Simulation summary

Pt4Cu3Au12 [R3]; r2SCAN meta-GGA; volume: 16.2 Å³ per atom
O₅TiW [#85]; r2SCAN meta-GGA; volume: 13.4 Å³ per atom
LaTa2Ru3 [P6/mmm]; r2SCAN meta-GGA; volume: 19.2 Å³ per atom
CaGaN [#129]; r²SCAN+rVV10; volume: 15.7 Å³ per atom; vs experiment: volume = 16.05 Å³/atom (diffraction)
Co₄Fe₃V [#166]; r2SCAN meta-GGA; volume: 11.6 Å³ per atom
Be₂Cu₂Ni [#139]; r2SCAN meta-GGA; volume: 9.6 Å³ per atom
NaSr4SiS4 [C2]; r²SCANh; volume: 26.9 Å³ per atom
Nb4Al4Si4C11 [P3m1]; r2SCAN meta-GGA; volume: 11.0 Å³ per atom